First-principles data

We ran DFT-PBEsol on a neutral vacant Ir site in Mg2NbIr intermetallic (#216) (64-atom cell, μi = μi(pure element)) and found that its E_form is 5.2 eV.
We ran DFT (r2SCAN) on a (101) surface slab of vanadium gallium carbide V6Ga2C (approximately 9 Å thick, indexed in the ordered unit cell, with Ta on the outermost V sites) and found that its WF is 4.0 eV.
When Br substituting for O in HfSiO4 (I41/amd) (1 in 24) is calculated with TASK, the total magnetic moment per cell is 1.001 μB and the max. atomic spin moment ms is 0.279 μB.
We ran mBJ on a Co-on-Rh substitution in indium rhodium fluoride InRhF6 (#148) (1 of 4 replaced) and found that its total magnetic moment per cell is 2 μB and its max. atomic spin moment ms is 2.304 μB.
When a freestanding sheet of GeSeTe (#11) (number of layers: 2) is calculated with r2SCAN+rVV10, the avg. NN distance rNN is 2.621 Å, the height difference Δz between the highest and lowest atoms is 8.111 Å and the mean interlayer spacing ⟨d⟩ is 5.112 Å.
When the (11-20) surface of YAlCO (P63mc) (6.9 Å film) is calculated with hybrid DFT (HSE06), the computed band gap Eg is 2.3 eV.
We ran HISS on a (110) slab of gold aluminum sulfide AuAlS2 (#13) (thickness t = 15.7 Å) and found that its ionisation energy is 7.1 eV.
We ran rev-vdW-DF2 on a (100) slab of Pd3Au3Cu2 intermetallic (#71) (thickness t = 7.8 Å) and found that its computed band gap Eg is 0.0 eV.
When a Ni-on-Au substitution in Nb2Ru2Au intermetallic (#127) (1 of 6 replaced) is calculated with hybrid DFT (HSE06), the energy of substitution is 0.8 eV.
When Fe2CoNiPt2 intermetallic (#38) is calculated with DFT (r2SCAN), the volume per atom is 13 Å³/atom.
We ran LAK on the RuSeTe (001) surface (#198) (thickness t = 12.3 Å) and found that its ionisation energy is 5.0 eV.
When Sr substituting for Pa in PaP2 (P4/nmm) (1 in 8) is calculated with DFT (r2SCAN), the unit cell dimension a is 3.890 Å, the lattice constant c is 8.035 Å, the avg. dopant–NN distance (9 neighbors) is 3.068 Å and the ΔV_atom/V_atom is 3.569 %.
We ran DD-RSH-CAM on the zinc titanium niobium oxide ZnTiNb2O8 (#3) and found that its computed maximum gap around the Fermi energy is 5.162 eV and its computed energy gap between occupied and unoccupied states is 5.162 eV.
When Gd2Ti2O7 (Fd-3m) is calculated with PBEsol+SOC (remark: doubtful), the max. atomic spin moment ms is 6.730 μB and the largest single-atom μ_orb (magnitude) is 0.017 μB. Measurements on it find an ordered moment of 6.7 μB (for Gd, give or take 0.1, the largest, on the ordered three quarters of sites, at 0.03 K, by neutron diffraction, on a powder).
When a (110) slab of Ti5Ru3 intermetallic (#123) (thickness t = 10.8 Å) is calculated with DFT (LDA), the WF is 4.1 eV.
When GaGe2Sb (#122) is calculated with DFT (r2SCAN), the elastic Debye temperature θD is 302.7 K.
We ran PET-OMAD-S (machine-learned potential) on V4ZnGeC2 (#187) and found that its volume per atom is 12 Å³/atom.
When a Fe-on-Co substitution in tantalum cobalt sulfide Ta9Co2S6 (#189) (1 of 4 replaced) is calculated with OFR2 (remark: doubtful: it includes the strain energy of another functional's geometry), the energy of substitution is 0.2 eV.
We ran DFT-PBEsol on the (100) surface of InGaAl2O6 (C2/c) (8.0 Å film) and found that its ionisation energy is 7.4 eV.
When a neutral F vacancy in a sheet of CuF3 (32-atom cell) is calculated with hybrid DFT (HSE06) (remark: doubtful), the electron affinity is 9.1 eV.
When the ScSbTe (100) surface (#139) (thickness t = 4.1 Å) is calculated with WC (remark: doubtful: it includes the strain energy of another functional's geometry), the surface formation energy is 0.5 J/m^2.
When a (101) slab of MgSc5Ni4 intermetallic (#123) (thickness t = 12.4 Å) is calculated with DFT-PBEsol, the surface formation energy is 1.8 J/m^2.
When a (100) slab of lanthanum antimonide LaSb2 (#129) (thickness t = 4.5 Å) is calculated with hybrid DFT (HSE06) (remark: doubtful), the DOS within ~0.2 eV of EF is 0.326 states/eV per atom.
When a Ru-on-Fe substitution (13-fold site) in ε-Fe5Al8 (1 of 10 replaced) is calculated with DFT-PBEsol, the energy of substitution is -0.4 eV.